Simulation summary

| formula | space group | case | observed | method | remark | heat of formation [eV per atom] |
|---|---|---|---|---|---|---|
| ZrTiN₂ | C2/m, #12 | - | - | r²SCAN+rVV10 | doubtful: it includes the strain energy of another functional's geometry | -2.01 |
| ThCr2Si2-type SrCo₂P₂ | - | - | - | LDA | doubtful: it includes the strain energy of another functional's geometry | -0.94 |
| Sc₂AlN₃ | I4/mmm, #139 | - | - | SevenNet-0 (machine-learned potential) | - | -1.63 |
| La₂Br₃Cl₃ | P6̄, #174 | superlattice, 1/1 stacking | - | MACE-MPA-0 (machine-learned potential) | - | -2.39 |
| TaNb3C2N2 | Pmm2 | 1 + 1 superlattice | - | GGA-PBE | - | -0.85 |
| In₂O₃ | P3̄m1, #164 | - | In2O3 (Ia-3): formation enthalpy -221.5 kcal/mol (298 K) | GGA-PBE | doubtful: it includes the strain energy of another functional's geometry | -1.39 |
| NbNi3 | Pmmn | - | formation enthalpy -130 kJ/mol, or -0.33 eV per atom (give or take 0.049, by calorimetry) | GGA-PBE | - | -0.32 |
| Zn₄TeSeS₂ | P4̄m2, #115 | superlattice, 3/3 stacking | - | GGA-PBE | - | -0.65 |
| NbW₂CrAs₂ | P4mm, #99 | - | - | GGA-PBE | - | -0.05 |
| TiSe2 | - | sheet | - | optB88-vdW | - | -1.13 |
| InAlAsSb | Pmm2, #25 | - | - | PET-OMAD-S (machine-learned potential) | - | -0.17 |
| In₂Ga₂P₂SbAs | Pmm2, #25 | superlattice, 1/1 stacking | - | SCAN | doubtful: it includes the strain energy of another functional's geometry | -0.26 |
| Cr4CN3 | Cmmm | - | - | MACE-MPA-0 (machine-learned potential) | not the ground state | -0.30 |
| NaAgTe | P4/nmm, #129 | - | - | GGA-PBEsol | - | -0.52 |
| B2CTe | - | sheet | - | PET-OMat-S (machine-learned potential) | doubtful: it includes the strain energy of another functional's geometry | 0.72 |
| Zr4CN3 | C2/m | - | - | vdW-DF-cx | - | -1.95 |
| BaSrNbTiO₆ | P4mm, #99 | superlattice, 1/1 stacking | - | SevenNet-0 (machine-learned potential) | - | -2.98 |
| MnFeCoNi₂ | Pm, #6 | superlattice, 1/1 stacking | - | r²SCAN | doubtful: it includes the strain energy of another functional's geometry | -0.03 |
| TaNbPSbS₂ | Pm, #6 | superlattice, 2/2 stacking | - | PET-OMAD-S (machine-learned potential) | - | -0.75 |
| InGaSTe | - | sheet | - | PBE+D3(BJ) | - | -0.37 |
| TaNbAsP | Pmn2₁, #31 | superlattice, 2/2 stacking | - | MACE-MPA-0 (machine-learned potential) | - | -0.75 |
| Mn₂Ni₂SeSTe₂ | P3m1, #156 | superlattice, 1/1 stacking | - | GGA-PBE | doubtful | -0.21 |
| Na₄SiGeO₆ | Cm, #8 | superlattice, 2/2 stacking | - | r²SCAN | doubtful: it includes the strain energy of another functional's geometry | -2.28 |
| LiSbS₂ | P4/mmm, #123 | - | - | GGA-PBE | - | -0.62 |